Calculated properties

When BaMnF4 [Cmc2_1, #36] is calculated with GGA-PBE, the volume is 16.6 Å³ per atom. Experiment gives it a volume of 15.93 Å³/atom (255 K, diffraction). We ran vdW-DF-cx on SnP2S6 [R3, #146] and found that its volume is 22.2 Å³ per atom. When CrB-type NiB is calculated with r²SCAN-L, the volume is 8.1 Å³ per atom. As measured, it has a volume of 8.02 Å³/atom (diffraction). We ran HSE06+D3 on KSi2P3 [C2/c, #15] and found that its volume is 21.5 Å³ per atom. Experiment gives it a volume of 22.44 Å³/atom (296 K, diffraction). When sillenite-type Bi12GeO20 is calculated with r²SCAN+rVV10, the volume is 15.7 Å³ per atom. In experiments on it, the volume is 15.82 Å³/atom (diffraction). When corundum-type Rh2O3 is calculated with r²SCAN, the volume is 10.6 Å³ per atom. When palmierite-type Ba3V2O8 is calculated with vdW-DF-cx, the volume is 15.6 Å³ per atom. Measurements on Ba3V2O8 (R-3m) find a volume of 15.88 Å³/atom (diffraction). When K3SmGa3B12S12I [P6_322, #182] is calculated with HSE, the volume is 21.2 Å³ per atom. As measured, it has a volume of 21.05 Å³/atom (293 K, diffraction). We ran r²SCAN on AgBiP2S6 [P-1, #2] (remark: it relaxed far from the starting structure) and found that its volume is 23.1 Å³ per atom. Experiment gives it a volume of 21.67 Å³/atom (293 K, diffraction). We ran r²SCANh on Be2(BO3)(OH) [Pbca] and found that its volume is 8.2 Å³ per atom. Measurements on it find a volume of 8.26 Å³/atom (diffraction). When RhSn2 [I4/mcm, #140] is calculated with AM05, the volume is 19.3 Å³ per atom. Measurements on it find a volume of 19.37 Å³/atom (diffraction). We ran GGA-PBEsol on MnGeP2 [I-42d, #122] and found that its volume is 19.3 Å³ per atom. We ran GGA-PBEsol on BaB6 [Pm-3m, #221] and found that its volume is 10.9 Å³ per atom. As measured, BaB6 (Pm-3m) has a volume of 11.11 Å³/atom (diffraction). When Bi2MnTe4 [R-3m, #166] is calculated with BLYP (remark: it relaxed far from the starting structure), the volume is 49.2 Å³ per atom. Experiment gives Bi2MnTe4 (R-3m) a volume of 31.69 Å³/atom (diffraction). We ran revTPSS on L12 ScPt3 and found that its volume is 15.5 Å³ per atom. As measured, ScPt3 (Pm-3m) has a volume of 15.50 Å³/atom (diffraction). We ran r²SCAN+U+rVV10 on TiBr2 [P-3m1, #164] and found that its volume is 27.2 Å³ per atom. When C15 SmRh2 is calculated with OFR2, the volume is 17.7 Å³ per atom. In the lab, SmRh2 (Fd-3m) shows a volume of 17.86 Å³/atom (diffraction). We ran GGA-PBEsol on anosovite-type Ta3N5 and found that its volume is 12.7 Å³ per atom. Measurements on Ta3N5 (Cmcm) find a volume of 12.82 Å³/atom (diffraction). When Ni2TiAl [Fm-3m, #225] is calculated with r²SCAN+rVV10, the volume is 12.4 Å³ per atom. When D022 VNi3 [I4/mmm] is calculated with optB86b-vdW, the volume is 11.0 Å³ per atom. Experiment gives VNi3 (I4/mmm) a volume of 11.31 Å³/atom (diffraction). We ran DFT-LDA on KZn4(BO3)3 [P2/c, #13] and found that its volume is 12.1 Å³ per atom. Experimentally, it has a volume of 12.70 Å³/atom (diffraction). When marcasite FeTe2 [Pnnm, #58] is calculated with BEEF-vdW, the volume is 21.7 Å³ per atom. In experiments on it, the volume is 21.44 Å³/atom (diffraction). We ran GGA-PBEsol on Zr2Ga [I4/mcm, #140] and found that its volume is 19.7 Å³ per atom. Experimentally, it has a volume of 20.39 Å³/atom (diffraction). We ran DFT-LDA on Cs2AgSbCl6 double perovskite [Fm-3m, #225] and found that its volume is 28.0 Å³ per atom. Experimentally, it has a volume of 30.32 Å³/atom (213 K, diffraction).